optB86b-vdW predicts that Nb3RuCN2 [Immm] has a density of states within about 0.2 eV of the Fermi energy of 0.602 states/eV per atom.
PBEsol predicts that YBiS3 [P21/m] (remark: doubtful: two programs disagree under PBEsol) has a hole effective mass mh* harmonically averaged over directions of 0.773 m_0.
PBEsol predicts that Y2Hf2GeSi [P4mm] has a lowest optical phonon frequency at Γ (imaginary shown as negative) of 105.1 1/cm, a phonon-limited in-plane resistivity ρab at room temperature of 43.98 micro-ohm cm, a ρc (phonon-limited, 300 K) of 147.1 micro-ohm cm, a λe-ph of 0.393 and an electronic mean free path at room temperature of 3.496 nm.
HSE12s gives PbSi3CGe3 [Amm2] ((010) biaxial strain, ε = +1.5%) a computed band gap Eg of 0.00 eV.
PBEsol gives Ti3Ge [I4/mmm] (remark: without LO-TO splitting) an ω_max(Γ) of 295 1/cm.
r2SCAN+rVV10+SOC predicts that AgGaSn2 [P4/mmm] has an atomic volume of 21.9 Å^3/atom.
optB86b-vdW predicts that NiIn2S4 [C2/m] (remark: doubtful: it includes the strain energy of another functional's geometry) has a ΔEf of -0.52 eV atom⁻¹.
r2SCAN gives In3PBi2 [P3m1] a lowest optical phonon frequency at Γ (imaginary shown as negative) of 22.65 1/cm.
PBEsol predicts that CuPb2As3 [Cc] (+3% biaxial strain in the (010) plane, other dimensions held) has a density of states within about 0.4 eV of the Fermi energy of 0.302 states/eV per atom, a strain energy per atom of 17.92 meV per atom and an avg. in-plane stress (+ = tension) of 3.263 GPa.
PBEsol+D3(BJ) predicts that Rb6Au4BrCl [I4/mmm] has a hole effective mass mh* harmonically averaged over directions of 0.217 m_0.
r2SCAN predicts that Li2Zn2PSb [R3m] (remark: without LO-TO splitting) has an ω_max(Γ) of 382 1/cm.
evGW@r2SCAN gives CsKTe [F-43m] a computed band gap Eg of 3.73 eV.
r2SCAN predicts that Ba2H3I [P-3m1] has a lowest optical phonon frequency at Γ (imaginary shown as negative) of 65.10 1/cm, an average high-frequency dielectric constant of 4.163, a directionally averaged long-wavelength refractive index of 2.040 and a linear birefringence (e-ray index minus o-ray index) of -0.047.
PET-MAD-S 1.6 (machine-learned potential) predicts that Hg3CdSe2Te2 [R3m] has an atomic volume of 32.5 Å^3/atom.
HSE06 predicts that PtGeSi [F-43m] has an atomic volume of 16.9 Å^3/atom.
PET-MAD-S 1.6 (machine-learned potential) predicts that Sr6Mg3Zn2Cu [Cmmm] has a bulk modulus B of 24 GPa.
HSE06 predicts that GeSbF5 [C2/c] has a computed lowest direct bandgap of 3.693 eV.
r2SCAN+rVV10 gives NiGaP [F-43m] an atomic volume of 13.8 Å^3/atom.
HSE06 predicts that Ge4S3Se3Te2 [P3m1] (remark: doubtful: it includes the strain energy of another functional's geometry) has a ΔEf of -0.01 eV atom⁻¹.
HSE06 gives Mg2Hg4Se5S [Cm] (+1.5% (100) biaxial strain, out-of-plane dimension fixed) a mean nearest-neighbour distance of 2.591 angstrom, a shortest Se nearest-neighbour distance of 2.596 angstrom and a distance from selenium to the furthest atom in its first coordination sphere of 2.709 angstrom.
HSE06 gives Cd3ZnS2Te2 [P3m1] (external pressure of 1.5 GPa) a lowest optical phonon frequency at Γ (imaginary shown as negative) of 24.04 1/cm.
HSE06 gives GdCuO2 [P63/mmc] (-3% biaxial strain in the (0001) plane, other dimensions held) a computed band gap Eg of 3.84 eV.
Experimentally, Mg4Ta2O9 (P-3c1) has a highest zone-centre phonon of 823 cm⁻¹ (powder, 84 K, Raman scattering). r2SCAN gives Mg4Ta2O9 [P63/m] (remark: without LO-TO splitting) an ω_max(Γ) of 840 1/cm.
HSE06 predicts that MoCo [P4/mmm] (same cell size and shape as MoIr) has a lowest optical phonon frequency at Γ (imaginary shown as negative) of 209.4 1/cm.